Q: What does r²SCAN give for Ti<sub>2</sub>TaMoNb<sub>2</sub>C<sub>6</sub> (C2)?
A: The lowest Γ-point phonon frequency excluding acoustic modes (imaginary reported as negative) is 78.60 cm^-1.

Task: estimate the HSE result for orthorhombic nickel monosilicide (Pnma) (+2% uniaxial strain along [100]) (remark: without LO-TO splitting).
Answer: highest phonon wavenumber at q = 0 (without LO–TO splitting) 425 cm^-1
Measurements on NiSi (Pnma) find a highest zone-centre phonon of 398 cm⁻¹ (film, Raman scattering at room temperature).

Q: What does HISS give for BiSb<sub>3</sub>Se<sub>4</sub>Te<sub>2</sub> (Pm)?
A: The calculated minimum direct band gap is 0.998 eV.

Q: What does PET-MAD-S 1.6 (machine-learned potential) give for SrMg<sub>6</sub>Y (P4/mmm)?
A: The volume is 27.6 Å3/atom.

Q: What does PBEsol+DMFT give for infinite-layer SrCuO2 (P4/mmm) (+2.25% shear strain between [110] and [001])?
A: The largest local d moment surviving at long times in the paramagnet is 0.168 μB, the instantaneous d-shell moment (maximum over sites) is 0.750 μB and the mass enhancement m*/m is 1.604.

Q: What does SOGGA give for SrYInSnO<sub>6</sub> (R3)?
A: The electron effective mass is 0.32 m0.

Q: What does HSE give for Ti<sub>3</sub>WPd<sub>2</sub> (Cmmm) (at 4.5 GPa)?
A: The volume is 15.2 Å3/atom.

Q: What does r²SCAN give for BaCa (P63/mmc) (on the lattice of BaSr)?
A: The product of resistivity and electron mean free path in the ab plane is 25.18 10⁻¹⁶ Ω m² and the c-axis resistivity–mean free path product is 52.94 10⁻¹⁶ Ω m².

Task: estimate the GFN1-xTB (tight binding) result for wurtzite BP (P63mc) (+1% biaxial strain in the (10-10) plane).
Answer: volume 12.2 Å3/atom
In the lab, unstrained BP (F-43m) shows a volume of 11.77 Å³/atom (diffraction).

Task: estimate the r²SCAN result for Au5Ag (P-62m) (+1.5% shear strain between [0001] and [11-20]).
Answer: lowest Γ-point phonon frequency excluding acoustic modes (imaginary reported as negative) 41.33 cm^-1

Task: estimate the r²SCAN result for FeCoNi2 (P4/mmm) (+2% biaxial strain in the (001) plane, other dimensions held).
Answer: electronic DOS in a window of about ±0.2 eV centered on the Fermi energy 0.647 states/eV per atom, average Fermi velocity 3.759 10⁵ m/s, spin polarisation of the electronic states near the Fermi level -55.29 %, largest atomic spin magnetic moment 3.099 μB, strain-induced change in total energy 12.15 meV atom⁻¹ and average of the two in-plane principal stresses (tension taken as positive) 8.260 GPa

Q: What does M06 give for In2AlP2As (P3m1) (-3% biaxial strain in the (0001) plane)?
A: The calculated band gap E<sub>g</sub> is 2.22 eV.

Q: What does GGA-PBEsol give for Au<sub>2</sub>CuSn (R3m)?
A: The electronic DOS in a window of about ±0.2 eV centered on the Fermi energy is 0.345 states/eV per atom, the average Fermi velocity is 9.792 10⁵ m/s, the G<sub>VRH</sub> is 11.14 GPa, the modulus of elasticity (Hill average) is 32.33 GPa, the elastic stiffness coefficient c<sub>11</sub> is 141.2 GPa and the elastic stiffness coefficient c<sub>12</sub> is 108.5 GPa.

Q: What does PET-MAD-S 1.6 (machine-learned potential) give for Cu3TaS3Te (R3m) (remark: without LO-TO splitting)?
A: The highest phonon wavenumber at q = 0 (without LO–TO splitting) is 418 cm^-1.

Task: estimate the DD-r2SCANH result for Pb<sub>4</sub>SSe<sub>2</sub>Te (R3m) (at 4 GPa).
Answer: calculated minimum direct band gap 0.707 eV

Task: estimate the SevenNet-0 (machine-learned potential) result for CaSbO<sub>2</sub>Cl (P2<sub>1</sub>/m).
Answer: volume 19.7 Å3/atom

Q: What does GAM give for Na<sub>3</sub>SeF (Pm-3m)?
A: The volume is 19.5 Å3/atom.

Task: estimate the GGA-PBEsol result for Sc2Te2O6ClF (Pm) (remark: doubtful: two programs disagree under PBEsol).
Answer: formation energy -2.17 eV per atom

Task: estimate the HSE result for Ba2OsO6 (P-3m1).
Answer: calculated band gap E<sub>g</sub> 2.29 eV

Q: What does LAK give for rock salt scandium mononitride (+3% biaxial strain in the (110) plane)?
A: The strain-induced change in total energy is 30.09 meV atom⁻¹ and the average of the two in-plane principal stresses (tension taken as positive) is 13.21 GPa.

Q: What does GGA-PBEsol give for Sr<sub>2</sub>IBr<sub>3</sub> (P-4m2)?
A: The volume is 34.7 Å3/atom.

Q: What does HSE give for Zn<sub>2</sub>STe (P3m1)?
A: The unit-cell parameter a is 4.095 Å, the lattice constant c is 20.11 Å, the mass density is 4.955 g/cm³, the mean nearest-neighbor separation is 2.442 Å, the minimum distance from S to its nearest neighbors is 2.336 Å and the maximum distance from S to its first-shell neighbors is 2.457 Å.

Task: estimate the rVV10 result for SnGe<sub>3</sub>Te<sub>4</sub> (P3m1).
Answer: formation energy -0.08 eV per atom

Task: estimate the PBEsol+D3 result for MgZn<sub>2</sub>N<sub>2</sub> (P-3m1) (+1% biaxial strain in the (0001) plane).
Answer: calculated minimum direct band gap 0.540 eV

Q: What does HSE give for ZrRu<sub>4</sub>Al<sub>3</sub> (P4/mmm)?
A: The formation energy is -0.86 eV per atom.

Q: What does r2SCAN-L give for VPtGa<sub>2</sub> (P4/mmm)?
A: The formation energy is -0.30 eV per atom.

Task: estimate the r2SCAN-L result for GaAl2BSb4 (P3m1).
Answer: formation energy 0.02 eV per atom

Q: What does HISS give for B<sub>2</sub>NP (R3m) (-0.75% biaxial strain in the (0001) plane)?
A: The calculated band gap E<sub>g</sub> is 1.21 eV.

Q: What does r²SCAN give for NbPt<sub>2</sub> (Immm)?
A: The lowest Γ-point phonon frequency excluding acoustic modes (imaginary reported as negative) is 104.8 cm^-1.

Task: estimate the rev-vdW-DF2 result for Al<sub>3</sub>PAs<sub>2</sub> (Imm2) (+3% biaxial strain in the (001) plane).
Answer: calculated minimum direct band gap 1.644 eV

Q: What does r²SCAN give for fluorite-type nickel disilicide?
A: The unit-cell parameter a is 5.384 Å, the mass density is 4.889 g/cm³, the mean nearest-neighbor separation is 2.331 Å, the minimum distance from Si to its nearest neighbors is 2.331 Å and the maximum distance from Si to its first-shell neighbors is 2.331 Å.
In experiments on it, a = 5.406 Å (cubic) and the density is 4.8 g/cm³ (cubic, calculated from X-ray lattice constants).

Task: estimate the HISS result for Nb<sub>2</sub>Mn<sub>3</sub>Sn (R-3m) (on the lattice of Nb2Mn3Ge).
Answer: calculated band gap E<sub>g</sub> 0.00 eV